DFT results

| Crystal | Space group | Case | measured | Method | Result |
|---|---|---|---|---|---|
| Ga4Se3S | #186 | -2.4% uniaxial strain along [1-100] | - | r²SCAN | mean electron mass 0.43 electron masses |
| Sr2HfNbSe6 | P4/mmm | - | - | revTPSS | density of states within about 0.2 eV of the Fermi level 0.317 states/eV per atom |
| La3O8 | #189 | - | - | LDA+U | volume 16.9 Å³ per atom |
| UFe2Ge2 | #139 | +1% uniaxial strain along [001] | - | SevenNet-0 (machine-learned potential) | energy relative to the unstrained cell 0.517 meV/atom; uniaxial stress, positive in tension 1.059 GPa |
| TiVMoGa4 | #119 | - | - | LDA+SOC | volume 14.5 Å³ per atom |
| Fe3Al2Si4 | #63 | - | - | HSE | computed band gap 0.00 eV |
| HfTi3N2 | #99 | +2.25% uniaxial strain along [001] | - | r²SCAN | density of states within about 0.2 eV of the Fermi level 0.451 states/eV per atom; energy relative to the unstrained cell 4.493 meV/atom; uniaxial stress, positive in tension 4.760 GPa |
| MgCd2F6 | #162 | on the lattice of MgZn2F6 | - | HSE | computed smallest direct gap 6.900 eV |
| Rb2Sc2Bi2Te | I4/mmm | on the lattice of Rb2Sc2Bi2Se | - | optPBE-vdW | computed band gap 0.00 eV |
| C6H8O4 | #2 | - | volume = 9.30 Å³/atom (150 K, diffraction) | SevenNet-0+D3(BJ) (machine-learned potential) | volume 8.8 Å³ per atom |
| titanium orthosilicate | #47 | -1% biaxial strain in the (001) plane | - | HSE | computed band gap 2.91 eV |
| Sr3Ga2Cu2O5Se2 | #139 | +1% uniaxial strain along [100] | - | SevenNet-l3i5 (machine-learned potential) | volume 15.5 Å³ per atom |